* cubic Ta₃V(110) surface in Fm-3m, 4.5 Å slab: DFT-r2SCAN work function φ 4.60 eV
* tetragonal CaRh₂Ge₂ in I4/mmm: DFT (LDA) average DOS within approximately ±0.2 eV of the Fermi level 0.323 states/eV per atom
* monoclinic Y₄SbAsSe₂ in P2/m, Ge_As, 1 in every 4 substituted: DFT-r2SCAN average DOS within approximately ±0.4 eV of the Fermi level 0.330 states/eV per atom
* Ni3Cu3Al2 in P3m1: PET-OMat-S (machine-learned potential) G_VRH 57.36 GPa, aggregate Young's modulus Y (VRH) 151.8 GPa, c11 209.5 GPa, c12 114.8 GPa, c13 92.10 GPa, c33 272.5 GPa
* TaNb2VN4 in P3m1, (11-20) surface, 5.8 Å film: DFT-PBEsol average DOS within approximately ±0.2 eV of the Fermi level 0.525 states/eV per atom, spin polarisation near the Fermi level -5.02 %, maximum spin magnetic moment on a single atom 0.553 μB
* tetragonal AgCuHgGeS₄ in I-4, Pt_Cu, 1 in every 4 substituted: DFT-PBEsol substitutional energy 1.51 eV
* SrPd2Bi2 in P-1: DFT-r2SCAN cell length a 4.800 Å, b-axis length 4.931 Å, cell length c 10.79 Å
* orthorhombic VNiSi in Pnma: PBEsol+DMFT largest persistent d-electron local moment in the paramagnet 0.358 μB, largest instantaneous d-shell magnetic moment 1.927 μB, mass enhancement factor 1.363
* NpSe in Fm-3m, (001) surface, 11.4 Å film: LDA+SOC (remark: doubtful: it includes the strain energy of another functional's geometry) specific surface energy 1.00 J m-2
* trigonal YGaGe(11-20) surface in P3m1, 4.1 Å slab: HISS work function φ 4.33 eV
* trigonal YSc₃In₂N₆ in P-3m1, neutral Hᵢ, 36-atom supercell, elemental reference states: r²SCAN+rVV10 formation enthalpy 1.41 eV
* monoclinic CaGa₄O₇ in C2/c, Pd_Ga (site 1 of 2), 12.5% Pd-doped: DFT-HSE06 calculated largest energy gap near the Fermi level 2.630 eV, calculated occupied-unoccupied gap 2.630 eV, cell spin magnetic moment 1 μB, maximum spin magnetic moment on a single atom 0.529 μB
* half-Heusler TiPtGe in F-43m: sX-LDA calculated largest energy gap near the Fermi level 1.002 eV, calculated occupied-unoccupied gap 1.002 eV
* orthorhombic GeO₂ in Pnma: DFT-r2SCAN (remark: doubtful: it relaxed to a cell whose proportions differ from the given one's by over 8%) atomic volume 12.0 Å^3/atom; vs lab value: GeO2 (P42/mnm): volume = 9.21 Å³/atom (diffraction)
* trigonal W₂C in P-31m: DFT-PBEsol average DOS within approximately ±0.4 eV of the Fermi level 0.548 states/eV per atom
* YZrAs in I4/mmm: DFT-PBEsol bulk modulus B0 100 GPa
* orthorhombic CoPt₃ in Pmmm: DFT-HSE06 (remark: doubtful: it includes the strain energy of another functional's geometry) enthalpy of formation -0.29 eV atom⁻¹
* hexagonal AuGa(11-20) surface in P6₃/mmc, 9.6 Å slab: r²SCAN+SOC (remark: doubtful: it includes the strain energy of another functional's geometry) specific surface energy 0.92 J m-2
* tetragonal Rb₂KTeH in P4/mmm, Bi_Te, 1 in every 8 substituted: MS0 (remark: doubtful: differences from other cells or methods may come from unequal k-meshes, smearings or other settings) maximum spin magnetic moment on a single atom 0.330 μB
* monoclinic CoFe₂Se₄ in C2/m: DFT-HSE06 average DOS within approximately ±0.2 eV of the Fermi level 0.241 states/eV per atom, spin polarisation near the Fermi level 95.94 %, maximum spin magnetic moment on a single atom 3.051 μB
* tetragonal DyRh₂Si₂ in I4/mmm: PBEsol+U+SOC average DOS within approximately ±0.2 eV of the Fermi level 0.434 states/eV per atom, maximum spin magnetic moment on a single atom 4.907 μB, maximum absolute site-resolved orbital moment m_orb 2.296 μB; vs lab value: ordered moment = 9.9 μB (for Dy, give or take 1, below 52 K, by neutron diffraction, on a powder)
* CoNiCu2 in R-3m, (11-20) surface, 4.9 Å film: HISS (remark: doubtful: it includes the strain energy of another functional's geometry) specific surface energy 1.47 J m-2
* PbFCl-type NdSF(100) surface, 3.9 Å slab: DFT-PBEsol electron affinity (EA) 5.15 eV
* trigonal TaMoS₃Se in P-3m1, neutral Ta_Mo, 36 atoms per supercell: rVV10 average DOS within approximately ±0.4 eV of the Fermi level 0.444 states/eV per atom
* rhombohedral MgHg₂ZnS₄(11-20) surface in R3m, 10.1 Å slab: DFT-r2SCAN valence band maximum below the vacuum level 6.03 eV
* Mg8Au3Sn2 in Cmmm, (010) surface, 20.5 Å film: DFT-HSE06 calculated bandgap 0.00 eV
* Hf2TeS3 in P-3m1: TM (remark: doubtful: it includes the strain energy of another functional's geometry) enthalpy of formation -1.45 eV atom⁻¹
* CaTl3 in Pm-3m, (111) surface, 5.5 Å film: DFT-HSE06 calculated bandgap 0.00 eV; vs lab value: bulk CaTl3 (Pm-3m): band gap = 0 eV (a metal, no gap)
* rhombohedral Ag₂CuAl₄ in R3m: DFT-r2SCAN cell length a 5.771 Å, cell length c 45.22 Å
* orthorhombic Ti₅MnIr₆ in Immm, Pt_Ir (13-fold site), 1 in every 12 substituted: vdW-DF-cx substitutional energy 0.00 eV
* Hf2RuRh in Fm-3m: DFT-HSE06 (remark: doubtful: it includes the strain energy of another functional's geometry) enthalpy of formation -0.96 eV atom⁻¹
* tetragonal MoMnFeAl in P4mm, vanadium at the Mn position, 1 in every 8 substituted: vdW-DF-cx (remark: doubtful: it includes the strain energy of another functional's geometry) substitutional energy 0.58 eV